Task: estimate the r²SCAN result for the (100) surface of WMoC (Pca21) (12.1 Å film).
Answer: work function 4.22 eV

Task: estimate the r2SCAN+SOC result for a (110)-oriented surface of HgF$_2$ (mercury difluoride) (#225) (9.8 Å thick film).
Answer: ionization energy 7.44 eV

Task: estimate the rev-vdW-DF2 result for a neutral Te interstitial (Te$_{i}$) in ZrTaSe$_2$Te$_2$ (#164) (supercell size: 24 atoms).
Answer: density of states within about 0.4 eV of the Fermi level 0.431 states/eV per atom

Task: estimate the vdW-DF2 result for Ag substituting for Pt in Ir2Pt (P-3m1) (1 in 9).
Answer: density of states within about 0.4 eV of the Fermi level 1.157 states/eV per atom

Task: estimate the GGA-PBEsol result for the (110) surface of MnNi2Ga3 (P4/mmm) (7.7 Å film).
Answer: computed band gap 0.00 eV

Q: What does HSE06 give for Bi incorporated on the S sublattice (BiS) (site 1 of 3) in wurtz-stannite Ag$_2$CdSiS$_4$ (substituted fraction x = 1/16)?
A: The substitution energy is 2.59 eV.

Task: estimate the HSE06 result for a (11$\bar{2}$0)-oriented surface of Al$_5$As$_2$Sb$_3$ (#160) (4.2 Å thick film).
Answer: surface energy 0.51 J/m2

Task: estimate the GGA-PBEsol result for Cd$_8$TeSe$_4$S$_3$ (#8).
Answer: volume 27.6 Å³/atom

Q: What does BEEF-vdW give for a (101)-oriented surface of BaSr$_4$Ca (#123) (13.3 Å thick film) (remark: doubtful: it includes the strain energy of another functional's geometry)?
A: The surface energy is 0.42 J/m2.

As measured, undoped PbO (tetragonal alpha-PbO, P4/nmm) has a band gap of 1.9 eV (optical measurement).
Q: What does HSE06 give for Ni incorporated on the Pb sublattice (NiPb) in alpha-plumbous oxide (#129) (substituted fraction x = 1/16)?
A: The computed widest gap near the Fermi level is 2.164 eV and the computed gap between filled and empty levels is 2.164 eV.

Task: estimate the HSE06 result for the (10-11) surface of CoAs2O6 (P-31m) (6.1 Å film) (remark: not the ground state).
Answer: mean distance to the nearest neighbour 1.793 Å, distance between the film's outermost nuclei 5.113 Å and shortest distance between two atoms 1.684 Å

Q: What does optPBE-vdW give for Tl incorporated on the In sublattice (TlIn) (site 2 of 2) in Mg$_{12}$RhIn$_3$ (#123) (substituted fraction x = 1/6)?
A: The density of states within about 0.4 eV of the Fermi level is 0.439 states/eV per atom.

Task: estimate the r²SCAN result for Ag substituting for Mg in orthorhombic MgGeN2 (Pna21) (1 in 8).
Answer: lattice constant a 5.500 Å, lattice constant b 6.684 Å, lattice constant c 5.179 Å, mean distance from the doped site to its 4 nearest neighbours 2.247 Å and change in volume per atom 1.376 %

Task: estimate the r²SCAN result for BaYPt$_2$P$_2$ (#164).
Answer: density of states within about 0.2 eV of the Fermi level 0.213 states/eV per atom

Task: estimate the HSE06 result for a neutral Al vacancy (VAl) (site 2 of 3) in Y$_2$Pd$_3$AgAl$_4$ (#115) (30-atom cell, μ$_i$ = μ$_i$(pure element)) (remark: doubtful: it includes the strain energy of another functional's geometry).
Answer: formation energy 1.99 eV

Q: What does HSE06 give for neutral antisite Sn on the Ge sublattice (SnGe) (4-fold site) in La$_2$Zn$_4$SnGe$_3$ (#115) (30-atom cell, μ$_i$ = μ$_i$(pure element)) (remark: doubtful: it includes the strain energy of another functional's geometry)?
A: The formation energy is 0.22 eV.

Q: What does r²SCAN give for Cr2TiW2N5 (P3m1)?
A: The density of states within about 0.4 eV of the Fermi level is 0.629 states/eV per atom.

Q: What does r2SCAN+SOC give for a (10$\bar{1}$0)-oriented surface of Sc$_3$Pt$_4$In (#166) (6.6 Å thick film)?
A: The density of states within about 0.2 eV of the Fermi level is 0.491 states/eV per atom.

When PtS2 (P-3m1) is measured, a = 3.55 Å (CdI2 type).
Task: estimate the r2SCAN+D3(BJ) result for 1T-platinum disulphide.
Answer: lattice constant a 3.552 Å and lattice constant c 5.085 Å

Task: estimate the GGA-PBEsol result for the (100) surface of SrRu2SiP (I4mm) (4.1 Å film).
Answer: density of states within about 0.2 eV of the Fermi level 0.818 states/eV per atom

Q: What does OFR2 give for MgCdB$_4$ (#47)?
A: The density of states within about 0.4 eV of the Fermi level is 0.208 states/eV per atom and the energy of mixing from MgB2 and CdB2 in the P6/mmm structure is 16.42 meV/atom.

Q: What does r2SCAN+SOC give for Sr$_4$Pt$_2$Cd$_6$AlGa$_7$ (#121)?
A: The density of states within about 0.4 eV of the Fermi level is 0.424 states/eV per atom.

Task: estimate the MACE-MPA-0 (machine-learned potential) result for Sn incorporated on the Ga sublattice (SnGa) in Hf$_4$FeGa (#124) (substituted fraction x = 1/4).
Answer: substitution energy 0.18 eV

Q: What does r²SCAN give for Ca$_3$Sn$_2$PbHg$_3$O$_6$Cl$_6$ (#8)?
A: The hole mass (harmonic mean over directions) is 1.256 m_e and the energy of mixing from CaPbHgO2Cl2 and CaSnHgO2Cl2 in the Cm structure is -4.373 meV/atom.